{"compound": "WAs", "space_group": "P63mc, #186", "method": "PBEsol", "density [g/cm³]": 12.74, "mean distance to the nearest neighbour [Å]": 2.535, "lattice constant a [Å]": 2.969, "lattice constant c [Å]": 8.835, "mean distance from the As site to its 4 nearest neighbours [Å]": 2.544}
{"compound": "BAlSb2", "space_group": "P3m1, #156", "method": "PBEsol", "density [g/cm³]": 5.009, "mean distance to the nearest neighbour [Å]": 2.388, "lattice constant a [Å]": 3.976, "lattice constant c [Å]": 6.812, "mean distance from the B site to its 4 nearest neighbours [Å]": 2.373}
{"compound": "Al", "space_group": "P6/mmm, #191", "method": "PBEsol", "density [g/cm³]": 2.667, "mean distance to the nearest neighbour [Å]": 2.687, "lattice constant a [Å]": 4.601, "lattice constant c [Å]": 2.749, "shortest distance from Al to another atom [Å]": 2.656, "experiment": "Al (phase not stated): density = 2.7 g/cm³ (293 K, cubic)"}
{"compound": "BaCuSF", "space_group": "P4/nmm", "method": "PBEsol", "density [g/cm³]": 5.735, "mean distance to the nearest neighbour [Å]": 2.490, "lattice constant a [Å]": 4.037, "lattice constant c [Å]": 8.952, "mean distance from the S site to its 4 nearest neighbours [Å]": 2.396, "experiment": "a = 4.123, c = 9.033 Å"}
{"compound": "bcc Fe", "space_group": "Im-3m", "method": "PBE", "remark": "doubtful", "density [g/cm³]": 8.177, "experiment": "density = 7.86 g/cm³ (α (bcc))"}
{"compound": "GaF3", "space_group": "R-3c, #167", "method": "PBEsol", "remark": "doubtful", "density [g/cm³]": 4.471, "mean distance to the nearest neighbour [Å]": 1.899, "lattice constant c [Å]": 13.13, "mean distance from the Ga site to its 6 nearest neighbours [Å]": 1.899, "experiment": "density = 4.47 g/cm³ (298 K), a = 5, c = 12.97 Å (VF3 type)"}
{"compound": "Al3SbPAs", "space_group": "P3m1, #156", "method": "PBE", "density [g/cm³]": 3.459, "mean distance to the nearest neighbour [Å]": 2.473, "lattice constant a [Å]": 4.113, "lattice constant c [Å]": 10.11, "mean distance from the Al site to its 4 nearest neighbours [Å]": 2.525}
{"compound": "Hf5C5O2", "space_group": "C2/m, #12", "method": "PBEsol", "density [g/cm³]": 11.55, "mean distance to the nearest neighbour [Å]": 1.924, "lattice constant a [Å]": 10.84, "lattice constant b [Å]": 3.251, "lattice constant c [Å]": 8.798, "β of the conventional cell [°]": 114.1}
{"compound": "HfZrSe4", "space_group": "P21/c, #14", "method": "PBEsol", "density [g/cm³]": 6.643, "mean distance to the nearest neighbour [Å]": 2.620, "lattice constant a [Å]": 6.988, "lattice constant b [Å]": 6.629, "lattice constant c [Å]": 6.986, "β of the conventional cell [°]": 115.2}
{"compound": "GaAlN2", "space_group": "P3m1, #156", "system": "ordered, space group P3m1, 33% unlike pairs", "method": "PBE", "density [g/cm³]": 4.625, "mean distance to the nearest neighbour [Å]": 1.924, "lattice constant a [Å]": 3.172, "lattice constant c [Å]": 15.42}
{"compound": "TiMoS5", "space_group": "Pmn21", "system": "at 2 GPa", "method": "PBEsol", "density [g/cm³]": 3.542, "mean distance to the nearest neighbour [Å]": 2.206, "shortest distance from S to its first shell of neighbours [Å]": 2.071, "longest distance from S to its first shell of neighbours [Å]": 2.399, "change in volume [%]": -10.88}
{"compound": "Pd3Rh", "space_group": "Pm-3m", "method": "PBE", "density [g/cm³]": 11.67, "mean distance to the nearest neighbour [Å]": 2.769, "lattice constant a [Å]": 3.916, "mean distance from the Rh site to its 12 nearest neighbours [Å]": 2.769}